First-principles data

Li2GeTeO6 in R3
functional: a calculation of effective masses (r²SCAN on HSE06's structure, without spin-orbit coupling)
hole effective mass in the lightest direction: 4.39 mₑ
mh* along the heaviest direction: 8.08 mₑ
VB1–VB2 splitting at the VBM: 0.16 eV
closest approach in energy of the next band to the lowest conduction band in the vicinity of the CBM: 3.09 eV
smallest separation ΔE_min to the next band for near-edge hole states: 0.02 eV
abs(Ec↑ − Ec↓): 0.00 eV

strontium tetrafluoroborate in Fm-3m
functional: r²SCAN+rVV10
formation energy: -3.48 eV per atom
lab value: Sr(BF4)2 (phase not stated): formation enthalpy -921 kcal/mol (298 K)

sodium arsenide in Fm-3m, temperature: 300
functional: self-consistent phonons (a learned potential corrected by PBEsol, on DFT's structure as the potential relaxed it when warm)
lowest static phonon frequency in the supercell at 300 K from SCPH with a PBEsol-corrected machine-learning potential: 25 cm-1
static SCPH frequency of the lowest cell-doubling mode at 300 K with a PBEsol-corrected potential: 25 cm-1
static SCPH frequency of the lowest Γ-point optical mode at 300 K with a PBEsol-corrected potential: 92 cm-1
static frequency of the lowest zone-center optical phonon, if polar, at 300 K (SCPH, PBEsol-corrected potential): 92 cm-1
anharmonicity measure σ^A at 300 K (SCPH, structure relaxed with a PBEsol-corrected MLIP): 0.37
V_atom (300 K, SCPH, PBEsol-corrected machine-learned force field): 23.14 Å³/atom
lab value: Na3As (P63/mmc): volume 25.17 Å³/atom (diffraction)

FeAsSe in P21/c, temperature: 300
functional: r2SCAN meta-GGA
proportion of heat-carrying phonon scattering due to four-phonon interactions in an r2SCAN BTE calculation at 300 K: 3 %
Λ50 at 300 K (phonon BTE, r2SCAN): 69.6 nm

Ti4Nb2O13 in C2/c
functional: r2SCAN meta-GGA
net spin moment: 0.00 Bohr magnetons per atom

Mo2CuB3 in P-6m2
functional: r2SCAN meta-GGA
formation energy: -0.09 eV per atom

Cs2TlIrBr6 in P-3m1
functional: r2SCAN meta-GGA
calculated bandgap: 1.93 eV

lithium metatitanate in Imm2
functional: r2SCAN meta-GGA
ε_inf: 4.58
frequency of the softest optical mode at the Brillouin-zone center: 144 cm-1
maximum phonon frequency ω_max at Γ (with NAC): 849 cm-1

La2CF in Fd-3m
functional: r2SCAN meta-GGA
volume: 19.6 Å³/atom

cotunnite-type stannous chloride
functional: an optimally tuned hybrid with spin-orbit coupling
calculated bandgap: 4.60 eV
lab value: band gap 3.9 eV

RbKGe2Cl6 in P21/c
functional: HSE06 hybrid DFT
calculated bandgap: 4.39 eV

Pb2SnClF5 in Cm
functional: r²SCAN+rVV10
volume: 17.3 Å³/atom

pyrite-type CdSe2
functional: HSE06 hybrid DFT
calculated bandgap: 1.50 eV

Mg2Zn2Mo5N9 in P-6m2
functional: PBEsol, at 300 K with vibrations
V(300 K) from PBEsol including phonons: 9.75 Å³/atom

In2AsP3O12 in P63
functional: PBE0
calculated bandgap: 6.13 eV

LiAuTe in F-43m
functional: r²SCAN+rVV10
volume: 22.0 Å³/atom

LiYCu2P2 in P-3m1
functional: r2SCAN meta-GGA
volume: 15.0 Å³/atom

Hf3SnC2 in P63/mmc
functional: r2SCAN meta-GGA
formation energy: -0.95 eV per atom

uranium trisilicide in Pm-3m
functional: DFT (PBEsol)
ω_log: 22.6 meV
λep⟨(ħω)²⟩: 124 meV²

zirconium silicon selenide in P4/nmm
functional: r²SCAN+rVV10
calculated density: 5.91 g/cm^3
energy relative to competing phases: -110 meV/atom
cohesive energy Ec: 5.74 eV per atom
total DOS at the Fermi energy: 0.09 per eV per atom
lab value: density 5.98 g/cm³ (tetragonal, X-ray density)

CsTaOF4 in C2/m
functional: r2SCAN meta-GGA
net spin moment: 0.00 Bohr magnetons per atom

KCuAu2S2 in P2/c
functional: r2SCAN meta-GGA
volume: 25.4 Å³/atom

barium hexafluorogermanate in R-3m
functional: r²SCAN+rVV10
volume: 13.5 Å³/atom
lab value: volume 13.63 Å³/atom (diffraction)

CsLuBeTe3 in Cmcm
functional: r²SCAN+rVV10
volume: 33.6 Å³/atom

NaPbSb in P63mc
functional: the learned potential PET-MAD, at its own relaxed structure and not DFT's
equilibrium volume predicted by a machine-learned interatomic potential: 32.31 Å³/atom
ML-potential energy of formation for structures optimised with the same potential: -0.341 eV per atom
ΔE_MLIP vs. competing phases (all phases MLIP-relaxed): -43 meV/atom

L12 scandium trialuminide
functional: r²SCAN with the coupling to phonons
linear specific heat coefficient at the r2SCAN level: 3.31 mJ/(mol K²)

Tm3ScNi8Sn4 in Pm-3m
functional: r²SCAN, Reuss's bound at 300 K
r2SCAN-calculated K_Reuss at 300 K: 122.3 GPa

LuCuSi in P63mc
functional: r2SCAN meta-GGA
calculated density: 8.63 g/cm^3
cohesive energy Ec: 4.99 eV per atom
total DOS at the Fermi energy: 0.171 per eV per atom

gallium selenide in P-6m2
functional: r2SCAN meta-GGA
net spin moment: 0.00 Bohr magnetons per atom

Rh4InAs3 in Imm2
functional: r2SCAN meta-GGA
λ⟨ω²⟩ (r2SCAN): 78 meV²
Allen-Dynes logarithmic average frequency ωln calculated with the r2SCAN functional: 12.0 meV

Au4Zn3Bi2 in I4/mmm
functional: r²SCAN+rVV10
net spin moment: 0.00 Bohr magnetons per atom

BaPt2Ga2 in I4/mmm
functional: r²SCAN, for the best-conducting or the mean polarisation
Epl of the lowest plasmon mode (best-conducting or average polarization): 12.05 eV